{"formula": "TaW2ZrSi4", "sg": "Pm", "xc": "SevenNet-l3i5 (machine-learned potential)", "softest optical mode frequency at q = 0 (negative if unstable) [cm⁻¹]": 79.14}
{"formula": "L10 PdPt", "case": "(001)-plane biaxial strain: -0.5%", "xc": "MACE-MPA-0 (machine-learned potential)", "softest optical mode frequency at q = 0 (negative if unstable) [cm⁻¹]": 125.6}
{"formula": "Ba2YTaO6", "sg": "P4/mmm", "xc": "MACE-MPA-0+D3(BJ) (machine-learned potential)", "softest optical mode frequency at q = 0 (negative if unstable) [cm⁻¹]": -175.9}
{"formula": "GeSi2O6", "sg": "C2", "case": "+3% strain applied along the [100] axis", "xc": "PBE", "softest optical mode frequency at q = 0 (negative if unstable) [cm⁻¹]": 106.2}
{"formula": "NiIrTi2Si2", "sg": "P21/m", "xc": "PET-OMat-S (machine-learned potential)", "softest optical mode frequency at q = 0 (negative if unstable) [cm⁻¹]": 95.69}
{"formula": "Si-II", "xc": "PET-MAD-S 1.6 (machine-learned potential)", "softest optical mode frequency at q = 0 (negative if unstable) [cm⁻¹]": 91.98}
{"formula": "Ge2SSe", "sg": "P4/mmm", "xc": "LDA", "softest optical mode frequency at q = 0 (negative if unstable) [cm⁻¹]": -111.6}
{"formula": "BiLiSCl2", "sg": "Cmcm", "xc": "SevenNet-l3i5+D3(BJ) (machine-learned potential)", "softest optical mode frequency at q = 0 (negative if unstable) [cm⁻¹]": 34.30}
{"formula": "fluorite-type CoSi2", "sg": "Fm-3m", "case": "+4.5% shear strain between [001] and [110]", "xc": "LDA", "softest optical mode frequency at q = 0 (negative if unstable) [cm⁻¹]": 330.7}
{"formula": "Mn2In2N3Cl3", "sg": "P-6m2", "xc": "PET-OMat-S (machine-learned potential)", "softest optical mode frequency at q = 0 (negative if unstable) [cm⁻¹]": 31.99}
{"formula": "CuAu-ordered GaAlN2", "sg": "P-4m2", "xc": "PBE", "softest optical mode frequency at q = 0 (negative if unstable) [cm⁻¹]": 249.9, "mean electronic dielectric constant ε∞": 5.227, "polarization-averaged long-wavelength refractive index": 2.286, "extraordinary minus ordinary refractive index": -0.007, "lab value": "Al0.5Ga0.5N (alloy, P63mc): electronic permittivity 4.4 (film, in the basal plane, infrared ellipsometry)"}
{"formula": "CuPt-ordered Ga2PAs", "sg": "R3m", "case": "-1.5% strain applied along the [0001] axis", "xc": "MACE-MPA-0 (machine-learned potential)", "softest optical mode frequency at q = 0 (negative if unstable) [cm⁻¹]": 74.14}
{"formula": "hcp Ag", "sg": "P63/mmc", "case": "-3% biaxial strain in the (0001) plane", "xc": "revPBE+D3(BJ)", "softest optical mode frequency at q = 0 (negative if unstable) [cm⁻¹]": 68.83}
{"formula": "WSe2", "case": "sheet, -0.5% biaxial strain in its plane", "xc": "r2SCAN", "softest optical mode frequency at q = 0 (negative if unstable) [cm⁻¹]": 173.9}
{"formula": "B20 CoSi", "sg": "P213", "case": "-3% biaxial strain in the (001) plane", "xc": "PET-MAD-S 1.6 (machine-learned potential)", "softest optical mode frequency at q = 0 (negative if unstable) [cm⁻¹]": 198.9}
{"formula": "Ta7Ti", "sg": "P2/m", "xc": "EAM (force field)", "softest optical mode frequency at q = 0 (negative if unstable) [cm⁻¹]": 51.53}
{"formula": "InScN2", "sg": "R-3m", "xc": "SevenNet-l3i5 (machine-learned potential)", "softest optical mode frequency at q = 0 (negative if unstable) [cm⁻¹]": 130.8}
{"formula": "Si2GeSn", "sg": "P3m1", "case": "(0001)-plane biaxial strain: +2%", "xc": "r2SCAN", "softest optical mode frequency at q = 0 (negative if unstable) [cm⁻¹]": 61.42}
{"formula": "LuYSc2O6", "sg": "P3m1", "xc": "SevenNet-l3i5 (machine-learned potential)", "softest optical mode frequency at q = 0 (negative if unstable) [cm⁻¹]": 69.79}
{"formula": "Zn6SeTe5", "sg": "Cm", "xc": "PET-MAD-S 1.6 (machine-learned potential)", "softest optical mode frequency at q = 0 (negative if unstable) [cm⁻¹]": 46.14}
{"formula": "Zn2SeTe", "sg": "P3m1", "xc": "PBE", "softest optical mode frequency at q = 0 (negative if unstable) [cm⁻¹]": 44.36}
{"formula": "WMo3O8", "sg": "R-3", "xc": "MACE-MPA-0 (machine-learned potential)", "softest optical mode frequency at q = 0 (negative if unstable) [cm⁻¹]": 117.0}
{"formula": "marcasite FeTe2", "sg": "Pnnm", "case": "uniaxially strained by +2% along [010], zero transverse strain", "xc": "PET-OMat-S (machine-learned potential)", "softest optical mode frequency at q = 0 (negative if unstable) [cm⁻¹]": 106.8}
{"formula": "Ga2BP3", "sg": "Imm2", "case": "(001)-plane biaxial strain: -3%", "xc": "PBEsol", "softest optical mode frequency at q = 0 (negative if unstable) [cm⁻¹]": 95.41}
{"formula": "CuAl", "sg": "P-6m2", "xc": "EAM (force field)", "remark": "doubtful: it relaxed to a cell whose proportions differ from the given one's by over 8%", "softest optical mode frequency at q = 0 (negative if unstable) [cm⁻¹]": 115.3}
{"formula": "HgPd2Ti", "sg": "Fm-3m", "case": "constrained to the TiPd2Zn lattice", "xc": "PBEsol", "softest optical mode frequency at q = 0 (negative if unstable) [cm⁻¹]": 157.4}
{"formula": "AgNaO", "sg": "P4/mmm", "xc": "WC", "softest optical mode frequency at q = 0 (negative if unstable) [cm⁻¹]": 73.16}
{"formula": "YSeH", "sg": "P-6m2", "case": "+2.4% uniaxial strain along [11-20], other dimensions held", "xc": "PET-OMAD-S+D3(BJ) (machine-learned potential)", "softest optical mode frequency at q = 0 (negative if unstable) [cm⁻¹]": 199.1}
{"formula": "GaInSSe", "sg": "P3m1", "case": "(0001)-plane biaxial strain: +3.6%", "xc": "PBE+D3(BJ)", "softest optical mode frequency at q = 0 (negative if unstable) [cm⁻¹]": 22.76}
{"formula": "Ni2ZrSb", "sg": "P63/mmc", "xc": "SevenNet-0 (machine-learned potential)", "softest optical mode frequency at q = 0 (negative if unstable) [cm⁻¹]": 72.92}
{"formula": "TaSc", "sg": "P4/mmm", "xc": "MACE-MPA-0 (machine-learned potential)", "softest optical mode frequency at q = 0 (negative if unstable) [cm⁻¹]": -31.30}
{"formula": "SrK2H2Br2", "sg": "P4/mmm", "xc": "MACE-MPA-0+D3(BJ) (machine-learned potential)", "softest optical mode frequency at q = 0 (negative if unstable) [cm⁻¹]": 31.57}